Pb3STe2 in I4/mmm, -2.4% uniaxial strain along [001] by DFT (PBE) => calculated lowest direct bandgap 0.313 eV
Ga5AlN6 in R3, -0.5% uniaxial deformation along [0001] by PBEsol+D3(BJ) => hole effective mass (harmonic mean over directions) 0.469 m₀
HfSn2SSe5, two-dimensional (2D) nanosheet, uniaxial ε = +0.5% along the shortest lattice translation by DFT (PBE) (remark: doubtful) => ionisation energy 5.99 eV
HfNbCN in R3m by DFT (PBEsol) => density of states within about 0.2 eV of the Fermi energy 0.325 states/eV per atom, mean magnitude of the group velocity on the Fermi surface 6.835 10⁵ m/s
LuDyFe4 in F-43m, +2.4% biaxial strain in the (001) plane, other dimensions held by MACE-MPA-0 (machine-learned potential) => ΔE vs. the undeformed cell 12.97 meV per atom, mean in-plane stress σ_∥ (positive = tensile) 5.277 GPa
ordered W0.5Mo0.5S2, two-dimensional (2D) nanosheet, in-plane ε_xx = ε_yy = -1% by MACE-MPA-0+D3(BJ) (machine-learned potential) => ΔE vs. the undeformed cell 3.724 meV per atom, average in-plane stress (tensile positive) -2.096 N/m
KLi2AuO2 in I4mm, +1% uniaxial deformation along [110] by DFT (PBE) => calculated lowest direct bandgap 3.187 eV
InCu7O4 in C2/m, +2.25% biaxial strain in the (001) plane, other dimensions held by r2SCAN meta-GGA (remark: doubtful) => ΔE vs. the undeformed cell 7.556 meV per atom
Y2SiWO8 in I-4, +1.5% uniaxial deformation along [001] by GLLB-SC => calculated lowest direct bandgap 5.100 eV
barium fluorohydride in F-43m by PET-MAD-S 1.6 (machine-learned potential) => Hill-averaged shear modulus G_H 25.41 GPa, Young's modulus E in the Hill approximation 63.51 GPa, single-crystal elastic constant C11 69.54 GPa, single-crystal elastic constant C12 28.69 GPa, single-crystal elastic constant C44 29.40 GPa, ν (Hill average) 0.250
magnesium tin nitride in R3m by AM05 => volume per atom 14.5 Å^3/atom
BGaAl2Sb4 in Cm by DFT (PBEsol) => calculated bandgap energy 0.18 eV
Co3Pd5Ni2 in P3m1 by EAM (force field) => single-crystal elastic constant C44 44.40 GPa, ν (Hill average) 0.357, isotropic aggregate V_P 4.805 km/s, polycrystalline transverse sound velocity 2.266 km/s, Debye temperature Θ_D from the average sound velocity 321.5 K
wurtzite AlAs in P63mc by DFT-LDA => volume per atom 22.3 Å^3/atom; vs measured: AlAs (F-43m): volume = 22.67 Å³/atom (diffraction)
HgAgBrI in P3m1, at 3 GPa by PBE+D3(BJ) => calculated bandgap energy 0.00 eV
Cd2HfO4 in Pbam by DFT (PBE) => lowest ω_opt(Γ) (< 0 if imaginary) 49.86 cm-1
InSbSe3 in R3m by rVV10 => single-crystal elastic constant C13 23.53 GPa, single-crystal elastic constant C33 42.10 GPa, single-crystal elastic constant C44 8.82 GPa, ν (Hill average) 0.350
Al2PBi in R3m by PBE+D3 (remark: doubtful: it includes the strain energy of another functional's geometry) => E_form -0.16 eV per atom
ordered Sn0.5Ge0.5SSe, two-dimensional (2D) nanosheet by DFT-LDA => mean 2D Young's modulus 71.91 N/m
Nb5Te4 in I4/m by DFT (PBEsol) => volume per atom 21.2 Å^3/atom; vs measured: volume = 21.63 Å³/atom (diffraction)
BaPbHf2O6 in P4/mmm, ε_biax = -1.6% in the (001) plane by SevenNet-0 (machine-learned potential) => volume per atom 14.3 Å^3/atom
plumbous bromide, two-dimensional (2D) nanosheet by RPBE => mean 2D Young's modulus 14.73 N/m
ordered YSc0.5In0.5N2 in R3m, at p = 8 GPa by DFT (PBEsol) => volume per atom 12.5 Å^3/atom
magnesium metasilicate in C2/m by HSE06@PBE => calculated lowest direct bandgap 6.587 eV; vs measured: MgSiO3 (enstatite, Pbca): band gap = 8.8 eV (300 K, normal-incidence specular reflectance)